First-principles data

r2SCAN predicts that YAg3PdO4 (yttrium silver palladium oxide) (P-1, triclinic) has a net spin moment of 0.00 μ_B/atom.
HSE06 predicts that 3R-niobium disulfide (R3m, rhombohedral) has a calculated bandgap energy of 0.59 eV. Measurements on NbS2 (P63/mmc) find a band gap of 0 eV (a metal, no gap).
r2SCAN+rVV10 gives YInHfTe5 (yttrium indium hafnium telluride) (P-1, triclinic) a calculated Eg^dir of 0.17 eV.
r2SCAN+rVV10 gives Tl2Sb4S (P-3m1, trigonal) a density ρ of 6.94 g/cc, a decomposition energy (negative if stable) of 27 meV per atom, an E_coh of 2.86 eV/atom and an electronic density of states at the Fermi level N(EF) of 0.11 per eV per atom.
r2SCAN predicts that Sn5C (tin carbide) (R-3m, rhombohedral) has an E_form of 0.06 eV/atom.
r2SCAN+U, with Yb²⁺ and U = 5 eV gives Tm2YbS4 (thulium ytterbium sulfide) (Pnma, orthorhombic) (U: 5, valence: 2, element: Yb) (remark: with that U on Yb alone) an energy position of the topmost occupied 4f state from r²SCAN+U of 0.9 eV.
r2SCAN gives ZnAl2S4 (I-4) a density ρ of 2.81 g/cc, a decomposition energy (negative if stable) of -23 meV per atom and an E_coh of 4.12 eV/atom. Experiment gives ZnAl2S4 (wurtzite, P63mc) a density of 2.727 g/cm³ (calculated from lattice parameters).
r2SCAN gives Ho3Fe11B4 (holmium iron boride) (P6/mmm, hexagonal) a density ρ of 8.44 g/cc and an electronic density of states at the Fermi level N(EF) of 0.38 per eV per atom.
r2SCAN gives intermetallic Mn2Co3Ir (P3m1, trigonal) an E_form of -0.08 eV/atom.
r2SCAN+rVV10 predicts that Ir3BSb (P-1) has a net spin moment of 0.00 μ_B/atom.
r2SCAN predicts that Nb3V2Ge (niobium vanadium germanide) (C2, monoclinic) has a density ρ of 7.91 g/cc, a decomposition energy (negative if stable) of 30 meV per atom, an E_coh of 5.68 eV/atom and an electronic density of states at the Fermi level N(EF) of 0.97 per eV per atom.
PBEsol+DMFT at 600 K with a fixed double counting, paramagnetic gives Sc2PdGe (scandium palladium germanide) (P2_1/m, monoclinic) a PM-state E_gap (DMFT) of 0.0 eV, a mass renormalisation factor within DMFT of 1.00, a linear specific-heat coefficient γ (DMFT, per f.u.) of 2.3 mJ/(mol K²), a maximum root-mean-square z component of the instantaneous local moment in DMFT of 0.78 μ_B and a maximum persistent local magnetic moment along one axis in the paramagnetic state (DMFT) of 0.00 μ_B.